* VAl3N in Pm-3m, on the lattice of VFe3N: GGA-PBE average nearest-neighbor distance ⟨dNN⟩ 2.037 Å, average nearest-neighbor distance at the 2-coordinate Al site 1.881 Å
* tetragonal Y2CuO4 in I4/mmm, at 6 gigapascals: GGA-PBEsol cell length a 3.791 Å, lattice constant c 11.36 Å, calculated density 6.212 g cm⁻³, average nearest-neighbor distance ⟨dNN⟩ 2.073 Å, shortest Cu–neighbor distance in the first coordination shell 1.895 Å, longest center-to-vertex distance in the Cu coordination polyhedron 1.895 Å; vs experimental value: Y2CuO4 (I4/mmm) at ambient pressure: a = 3.86, c = 11.72 Å (powder, X-ray diffraction)
* hexagonal VReS2Te2 in P-6m2: r²SCAN near-Fermi-level density of states (DOS, window half-width ≈ 0.2 eV) 0.541 states/eV per atom
* ferroelectric orthorhombic hafnium(IV) oxide, +3% biaxial strain parallel to (001), zero out-of-plane strain: LDA calculated minimum direct band gap 4.462 eV; vs experimental value: unstrained HfO2 (monoclinic, P21/c): smallest direct gap 5.61 eV (powder, 300 K, diffuse reflectance)
* SnSi2O6 in C222, +2% uniaxial strain along [010]: rigid-ion Morse (force field) strain energy 1.461 meV/atom, uniaxial stress (tension positive) 1.422 GPa
* 2H-indium monoarsenide: r²SCAN volume 28.5 Å^3/atom; vs experimental value: InAs (F-43m): volume 27.79 Å³/atom (diffraction)
* α-quartz silicon(IV) oxide in P3221, +2% biaxial strain parallel to (0001), zero out-of-plane strain: BKS (force field) (remark: without LO-TO splitting) highest phonon wavenumber at q = 0 (without LO–TO splitting) 1227 cm-1; vs experimental value: unstrained SiO2 (P3221): highest zone-centre phonon 1157 cm⁻¹ (1.5 K, infrared reflectivity fit)
* monoclinic ordered In0.75Ga0.25N in Pm, [010] axis strained uniaxially by -0.8%: PET-OMat-S (machine-learned potential) volume 14.9 Å^3/atom
* Pb3HfZr2O9 in P3m1, +3% biaxial strain in the (0001) plane: HSE06@PBE calculated band gap Eg 4.03 eV
* rhombohedral ordered Sn1.5Ge1.5As4 in R3, [0001] axis strained uniaxially by -3%: GGA-PBE (remark: without LO-TO splitting) highest phonon wavenumber at q = 0 (without LO–TO splitting) 243 cm-1
* trigonal lanthanum sesquioxide (La2O3) in P-3m1, under biaxial strain of -1.2% in the (10-10) plane: GGA-PBE calculated minimum direct band gap 3.987 eV; vs experimental value: La2O3 (C-form, Ia-3): optical gap 5.6 eV (film, onset of strong absorption, UV absorption edge)
* cubic ordered Cs0.25Rb0.75H in Pm-3m, [110] axis strained uniaxially by +1.5%: GGA-PBEsol calculated band gap Eg 2.23 eV